formula; symmetry; case; method; remark; result; expt.
Au2In; P6_3/mmc; -; SevenNet-l3i5 (machine-learned potential); -; average volume per atom 20 Å3/atom; -
NaCl-type sodium iodide; -; -; HSE06@PBE; -; theoretical direct band gap 4.578 eV; band gap = 5.86 eV
C7HfTa4W2; R3m; -; rev-vdW-DF2; -; theoretical energy gap 0.0 eV; -
Ge2MnO6Tl2; Fdd2; -; PBE+U; -; largest single-site spin moment (m_max) 4.560 μ_B; -
CdSe2Zn; P3m1; -; PBE0; -; theoretical direct band gap 2.445 eV; CdSe2Zn (alloy, F-43m): band gap = 2.1 eV (experimental value quoted from Adachi's 2009 compilation)
NbMo2CrN4; P2/m; +0.75% uniaxial strain along [100]; PBEsol; doubtful; largest single-site spin moment (m_max) 0.387 μ_B; -
IrO6Sr2V; I4/m; biaxial ε∥ = +3%, (110) plane; LAK; -; theoretical direct band gap 0.572 eV; -
Al2AsIn2Sb3; Pmm2; -; r2SCAN; doubtful; effective mass of electrons 0.07 mₑ; -
BaO6PbSn2; P4/mmm; -; SevenNet-l3i5 (machine-learned potential); -; "Hill-averaged shear modulus GH 83.78 GPa; Young's modulus E in the Hill approximation 209.7 GPa; second-order elastic constant C11 255.9 GPa; second-order elastic constant C12 84.64 GPa; second-order elastic constant C13 80.18 GPa; second-order elastic constant C33 262.5 GPa"; -
lithium metaborate; I-42d; -; PBE; -; theoretical direct band gap 7.493 eV; LiBO2 (P21/c): optical gap = 7.56 eV (vacuum-UV transmission cutoff)
N2NbTa; Imm2; -; MS2; doubtful; electronic DOS in a window of about ±0.2 eV centered on the Fermi energy 0.044 states/eV per atom; -
GaInO3; R-3; biaxial ε∥ = +0.5%, (0001) plane; HSE06@PBE; -; theoretical energy gap 3.2 eV; unstrained GaInO3 (β-Ga2O3 type, C2/m): band gap = 3.3 eV (approximate)
CaCdF4; Cmmm; -; PBE; doubtful; hole effective mass mh* harmonically averaged over directions 2.542 mₑ; -
w-boron nitride; P6_3mc; biaxially strained by +3% in the (0001) plane, cell otherwise fixed; r2SCAN; -; "total energy per atom referenced to zero strain 34.06 meV/atom; mean in-plane stress (negative in compression) 28.79 GPa"; -
zinc rhodium oxide spinel; -; -; HSE06@PBE; -; theoretical energy gap 2.6 eV; "band gap = 2.1 eV (normal spinel, approximate; ligand-field gap)"
rock salt lead(II) telluride; -; -; PBEsol; -; "Voigt-Reuss-Hill Poisson ratio ν_VRH 0.247; longitudinal wave velocity of the polycrystalline aggregate 3.131 km/s; vt (polycrystal) 1.814 km/s; θD from the mean sound velocity 186.0 K"; Poisson's ratio = 0.27 (cubic, polycrystal, 293 K), longitudinal speed of sound = 2910 m/s (rock-salt, ultrasonic), transverse speed of sound = 1610 m/s (rock-salt, ultrasonic), Debye temperature = 130 K (calorimetric, average over 20-260 K)